{"formula": "In₂PtRhTi₂", "sg": "P6̄m2, No. 187", "xc": "DFT-LDA", "volume [Å³ per atom]": 16.2}
{"formula": "MoNb₅", "sg": "P4/mmm, No. 123", "xc": "r²SCAN+SOC", "volume [Å³ per atom]": 17.6}
{"formula": "HgMg3S2Se2", "sg": "Pmm2", "xc": "GGA-PBEsol", "volume [Å³ per atom]": 24.9}
{"formula": "Ru₂SrGeAs", "sg": "I4mm, No. 107", "xc": "r²SCAN+SOC", "volume [Å³ per atom]": 19.2}
{"formula": "Ta4AlGe", "sg": "I422", "xc": "r²SCAN", "volume [Å³ per atom]": 16.8}
{"formula": "GaHg₃Ba₂", "sg": "Pmm2, No. 25", "xc": "HSE", "volume [Å³ per atom]": 31.5}
{"formula": "Sc2InAlN4", "sg": "P2/m", "xc": "GGA-PBEsol", "volume [Å³ per atom]": 10.8}
{"formula": "SrCu2", "sg": "P6/mmm", "xc": "BEEF-vdW", "volume [Å³ per atom]": 23.2}
{"formula": "LaBaF₅", "sg": "C2/c, No. 15", "xc": "GGA-PBEsol", "volume [Å³ per atom]": 16.2}
{"formula": "Pd₂PtHf", "sg": "P4/mmm, No. 123", "xc": "DFT-LDA", "volume [Å³ per atom]": 15.2}
{"formula": "BaZn2SnGe", "sg": "Imm2", "xc": "mBEEF", "volume [Å³ per atom]": 24.1}
{"formula": "Sn₂Au₂LaBa", "sg": "C2/m, No. 12", "xc": "r²SCAN", "remark": "doubtful: it relaxed to a cell whose proportions differ from the given one's by over 8%", "volume [Å³ per atom]": 29.1}
{"formula": "MoTaHf₂S₄Se₄", "sg": "C2/m, No. 12", "xc": "HSE06+D3(BJ)", "remark": "not the ground state", "volume [Å³ per atom]": 21.1}
{"formula": "WTa₂SiC₄", "sg": "P3m1, No. 156", "case": "-1.6% equibiaxial strain in (0001)", "xc": "HSE", "volume [Å³ per atom]": 12.5}
{"formula": "Be₂Si₂BiSb₃", "sg": "C2, No. 5", "xc": "PET-OMAD-S (machine-learned potential)", "volume [Å³ per atom]": 24.7}
{"formula": "Mg3Cu2In", "sg": "P4/mmm", "case": "-0.75% biaxial strain in the (001) plane", "xc": "MS0", "volume [Å³ per atom]": 17.4}
{"formula": "Cd₃S₂Te", "sg": "I4̄m2, No. 119", "xc": "HSE", "volume [Å³ per atom]": 28.5}
{"formula": "AlGa₂As₃", "sg": "P3m1, No. 156", "xc": "MACE-MPA-0 (machine-learned potential)", "volume [Å³ per atom]": 23.6}
{"formula": "Bi₆Ga₅In", "sg": "P3m1, No. 156", "case": "under 2 GPa pressure", "xc": "r²SCAN+rVV10", "volume [Å³ per atom]": 31.3}
{"formula": "RhIr₂Fe", "sg": "I4̄m2, No. 119", "case": "under 6 GPa pressure", "xc": "GGA-PBEsol", "volume [Å³ per atom]": 13.0}
{"formula": "WNb₂Zr₃N₆", "sg": "P3m1, No. 156", "xc": "vdW-DF2", "volume [Å³ per atom]": 12.0}
{"formula": "rock-salt zirconium monophosphide", "xc": "DFT-LDA", "volume [Å³ per atom]": 17.6, "measured": "volume = 18.30 Å³/atom (diffraction)"}
{"formula": "Ga₂S₂Te", "sg": "R3m, No. 160", "xc": "r²SCAN+rVV10", "volume [Å³ per atom]": 21.4}
{"formula": "RhW₂C", "sg": "P6₃/mmc, No. 194", "xc": "GGA-PBEsol", "volume [Å³ per atom]": 12.8}